Crystal, Symmetry, Case, Theory, Remark, V/N [Å3/atom], experiment
SiH4, I-43m, -2.4% biaxial strain in the (111) plane, r²SCAN+rVV10, -, 12.2, -
ordered HfVSi0.5Ge0.5, I4mm, -, GAM, -, 15.8, -
F2GeH3NOS, P-1, at p = 0.5 GPa, rVV10, -, 12.9, -
PbSnTe2, P4/mmm, -, HSE06, -, 33.4, -
AlPbZnZr, Pmmm, biaxially strained by -0.8% in the (001) plane, PET-OMAD-S (machine-learned potential), -, 19.0, -
BiN2U2, I4/mmm, -, MACE-MPA-0 (machine-learned potential), -, 19.0, volume = 19.37 Å³/atom (diffraction)
FeNTi2, P6_3/mmc, -, r2SCAN, doubtful, 12.1, -
CoScZn, Imma, -, PBEsol, -, 14.3, -
AlN2V7, Fm-3m, -, PET-MAD-S 1.6 (machine-learned potential), -, 12.0, -
ordered In0.5Al0.5Sb, P6_3mc, -, rev-vdW-DF2, -, 30.1, -
BaFeO6Os, P-31m, -, r2SCAN, -, 14.4, -
CGe5Si4, Imm2, at p = 10 GPa, r2SCAN, -, 17.6, -
In4Se7Sn, P-3m1, -, r²SCAN+rVV10, -, 25.7, -
AgAl5NiRh, P3m1, -, r2SCAN, -, 15.1, -
ordered Sn0.4Ge0.3Si0.3, Imm2, biaxially strained by -1.5% in the (001) plane, LDA, -, 24.8, -
Ag2CdS2Se2Si, C2, under uniaxial strain of -1.6% in the [010] direction, HSE06, -, 24.0, -